DFT results

When Zr2Mo2InTe8 (Imm2) (+1% biaxial strain in the (001) plane) is calculated with LAK, the net magnetic moment is 0.1 μB/atom.

We ran DFT (PBEsol) on antiperovskite Cr$_3$PtN (ferromagnetic order) and found that its net magnetic moment is 0.2 μB/atom.

When SmSbTe (P4/nmm) is calculated with DFT (r2SCAN), the net magnetic moment is 1.7 μB/atom.

When CsMnCrF$_6$ (Imma) is calculated with DFT (r2SCAN), the net magnetic moment is 0.9 μB/atom.

We ran DFT (r2SCAN) on CaMnSi (P4/nmm) and found that its net magnetic moment is 0.8 μB/atom.

When MnFePt (Fmm2) is calculated with DFT (PBEsol), the net magnetic moment is 0.0 μB/atom.

We ran DFT (PBEsol) on MnAuP (P$\bar{6}$2m) (in the MnNiP lattice) and found that its net magnetic moment is 0.4 μB/atom.

When FeNi$_5$ (P$\bar{3}$m1) (-1.2% [0001] uniaxial strain) is calculated with DFT (PBE), the net magnetic moment is 0.9 μB/atom.

When FeCoNi$_2$ (F$\bar{4}$3m) is calculated with TPSS, the net magnetic moment is 1.4 μB/atom.

In the lab, unstrained Li2CoCl4 (Cmmm) shows a saturation moment per atom of 0.34 μB (powder, in a saturating field, 2.5 K, SQUID magnetisation at 70 kOe). When Li2CoCl4 (Cmmm) (+0.5% uniaxial strain along [010]) is calculated with DFT (PBEsol), the net magnetic moment is 0.4 μB/atom.

When BaMn$_2$B$_2$O$_7$ (P1) is calculated with DFT (r2SCAN), the net magnetic moment is 0.7 μB/atom.

We ran TPSS on manganese telluride (P6$_3$/mmc) (+2.4% biaxial strain parallel to (0001)) and found that its net magnetic moment is 0.0 μB/atom.

We ran DFT (r2SCAN) on K$_3$Fe$_2$O$_4$ (Fdd2) and found that its net magnetic moment is 0.0 μB/atom.

Measurements on unstrained FeB (FeB type, Pnma) find a saturation moment per atom of 0.56 μB (bulk magnetic measurements). When FeB (Pnma) (-1.2% uniaxial strain along [010]) is calculated with DFT (PBEsol), the net magnetic moment is 0.6 μB/atom.

When iron monophosphide (Pnma) (in the FeAs lattice) is calculated with DFT (PBE), the net magnetic moment is 0.0 μB/atom.

We ran DFT (r2SCAN) on HfVO$_4$ (P$\bar{4}$m2) and found that its net magnetic moment is 0.2 μB/atom.

When MnWB$_2$ (Amm2) is calculated with r2SCAN+rVV10, the net magnetic moment is 0.6 μB/atom.

When Ti$_3$Ru$_5$ (Im$\bar{3}$m) is calculated with PW91, the net magnetic moment is 0.2 μB/atom.

We ran WC on Cu$_2$SiO$_4$ (Fd$\bar{3}$m) and found that its net magnetic moment is 0.3 μB/atom.

We ran DFT (PBE) on HfVS4 (Pc) and found that its net magnetic moment is 0.2 μB/atom.

We ran PBE+U on RbS$_2$VO$_7$ (P1) and found that its net magnetic moment is 0.2 μB/atom.

When barium iron niobate (P4/mmm) is calculated with hybrid DFT (HSE06) (remark: not the ground state), the net magnetic moment is 0.5 μB/atom.

We ran DFT (PBE) on Nd2O2S (P-3m1) and found that its net magnetic moment is 1.2 μB/atom.

When KTiSe$_2$ (R3m) ((0001)-plane biaxial strain: -4.5%, cell clamped out of plane) is calculated with AM05, the net magnetic moment is 0.0 μB/atom.

When fluorite-type chromium dihydride is calculated with WC (remark: not the ground state), the net magnetic moment is 0.2 μB/atom.

We ran DFT (PBEsol) on MnFe$_2$Pd$_3$Ni$_6$ (Pmm2) (+0.8% biaxial strain parallel to (001)) and found that its net magnetic moment is 1.2 μB/atom.

When MnTi$_2$O$_4$ spinel (+1% [110] uniaxial strain) is calculated with TPSS, the net magnetic moment is 0.5 μB/atom.

We ran DFT (PBEsol) on PdNi2 (P-3m1) (remark: doubtful) and found that its net magnetic moment is 0.5 μB/atom.

We ran DFT (PBEsol) on Fe$_3$MnPt$_3$Ni (P2/m) and found that its net magnetic moment is 1.7 μB/atom.

We ran PBE+U on Rb$_2$SrV$_2$O$_7$ (I4/mmm) and found that its net magnetic moment is 0.0 μB/atom.

We ran DFT (r2SCAN) on TiVMn2B2 (Fmm2) (+4.5% shear strain between [010] and [100]) and found that its net magnetic moment is 0.5 μB/atom.

We ran DFT (PBE) on VNb$_2$TaO$_8$ (P2/m) ((100)-plane biaxial strain: -1.5%, cell clamped out of plane) (remark: doubtful) and found that its net magnetic moment is 0.2 μB/atom.